Calculated properties

Crystal; Symmetry; Case; Theory; Remark; Result; expt.
bcc Fe; Im-3m; -; PBE; -; θD from elastic constants 480.8 K; Debye temperature = 460 K (α, calorimetric, specific heat)
WMoSe2Te2; P21/m; +2.25% uniaxial strain along [100]; PBE+D3(BJ); -; "unit-cell parameter a 6.399 Å; b-axis length 3.272 Å; c 13.20 Å; ρ_calc 8.454 g/cc; avg. NN distance rNN 2.612 Å; d_min(Se–first shell) 2.499 Å"; -
As7Ga3In4; R3m; biaxially strained by -2% in the (0001) plane; r2SCAN; -; "E_strain 8.977 meV atom⁻¹; average in-plane normal stress (+ tensile, − compressive) -2.851 GPa"; -
Ruddlesden-Popper O4Sr2Ti; -; biaxially strained by +2% in the (110) plane; PBEsol; -; "E_strain 8.330 meV atom⁻¹; average in-plane normal stress (+ tensile, − compressive) 5.003 GPa"; -
Co; Fm-3m; -; SevenNet-l3i5 (machine-learned potential); -; bulk modulus B0 100 GPa; bulk modulus = 187 GPa (fcc)
FeNaO2; C2/m; -; PBEsol; -; atomic volume 10.4 Å³/atom; FeNaO2 (Pna21): volume = 13.60 Å³/atom (diffraction)
K3P; P6_3/mmc; [1-100], [0001] shear strain component = +5.4%; PBE+D3; doubtful: the gap is so narrow that the bands may be inverted; orientationally averaged effective hole mass (harmonic average) 1.625 m0; -
Cd2ZnTe3; I-4m2; -1% uniaxial strain along [001]; PET-OMAD-S+D3(BJ) (machine-learned potential); -; minimum optical phonon frequency ω_min at the Γ point (imaginary modes negative) 33.07 cm-1; -
Cu3In2Li; P-6m2; -; PBE; -; "ρ_calc 6.274 g/cc; avg. NN distance rNN 2.544 Å; unit-cell parameter a 4.265 Å; c 14.35 Å"; -
Ba2O6TaZr; P4/mmm; external pressure of 5 GPa; r2SCAN; -; DOS near EF (about ±0.2 eV) 0.187 states/eV per atom; -
PbSi5N8; I-4; -; PBEsol; -; "ρ_calc 5.098 g/cc; avg. NN distance rNN 1.760 Å; unit-cell parameter a 6.643 Å; c 6.786 Å; average distance from the Pb site to its 4 nearest neighbors 2.053 Å"; -
BaZrTe6; Amm2; +1.5% biaxial strain in the (001) plane, other dimensions held; PBE+D3(BJ); -; "E_strain 5.245 meV atom⁻¹; average in-plane normal stress (+ tensile, − compressive) 1.781 GPa"; -